Calculated properties

double perovskite Ba₂NbO₆Sc [Fm-3m] was studied in r2SCAN (remark: without LO-TO splitting), where its top zone-centre optical mode equals 794 cm-1.
AlAs [P42/mnm] was studied in GFN1-xTB (tight binding) (remark: without LO-TO splitting), where its top zone-centre optical mode equals 354 cm-1. When AlAs (zinc blende, F-43m) is measured, the highest zone-centre phonon is 363 cm⁻¹ (Raman).
Cl₆CsV [R-3] was studied in PBEsol, where its Hill-averaged shear modulus GH equals 4.78 GPa, its E_Hill equals 12.47 GPa, its elastic stiffness coefficient c11 equals 17.52 GPa, its elastic stiffness coefficient c12 equals 7.18 GPa and its elastic stiffness coefficient c13 equals 5.26 GPa.
GeIn₂Te [I-42d] (+1.6% isotropic strain within the (001) plane) was studied in PET-MAD-S 1.6 (machine-learned potential) (remark: without LO-TO splitting), where its top zone-centre optical mode equals 237 cm-1.
Within r2SCAN, Pd₄Ti [I4/m] (at the lattice parameters of TiCu₄) is found to have a mean NN distance of 2.580 angstrom and a mean Pd-site bond distance (CN = 12) of 2.593 angstrom.
Within r2SCAN, Hg2SeTe [P3m1] (+0.75% uniaxial strain along [1-100]) is found to have a mean transverse strain ε_trans of -0.286 %.
HfNiPt₂ [P4/mmm] was studied in AM05, where its average DOS within approximately ±0.4 eV of the Fermi level equals 0.271 states/eV per atom.
GeSbTa [P4/nmm] was studied in HSE06, where its average DOS within approximately ±0.2 eV of the Fermi level equals 0.211 states/eV per atom, its Hill-averaged shear modulus GH equals 94.27 GPa, its E_Hill equals 231.9 GPa, its elastic stiffness coefficient c11 equals 240.1 GPa, its elastic stiffness coefficient c12 equals 93.37 GPa and its elastic stiffness coefficient c13 equals 76.56 GPa.
Within PET-MAD-S 1.6 (machine-learned potential), ordered Sn₀.₂₅Ge₁.₇₅C [C2] (remark: doubtful: the cell is unstable against strain in DFT) is found to have a Hill-averaged shear modulus GH of 63.82 GPa, an E_Hill of 162.4 GPa, a VRH Poisson's ratio of 0.272, a polycrystalline longitudinal sound velocity of 5.846 km/s, a vt (polycrystal) of 3.271 km/s and a ΘD (elastic) of 433.2 K.
Within HSE06, AgScTe₂ [P-42₁m] is found to have a lowest zone-center optical phonon frequency (negative if imaginary) of 42.86 cm-1.
F₆NaTa [P4₂/mcm] was studied in vdW-DF (remark: doubtful: it includes the strain energy of another functional's geometry), where its formation enthalpy equals -3.5 eV/atom.
Within r2SCAN+D3(BJ)-ATM, CaO2 [Pna21] (remark: without LO-TO splitting) is found to have a top zone-centre optical mode of 893 cm-1.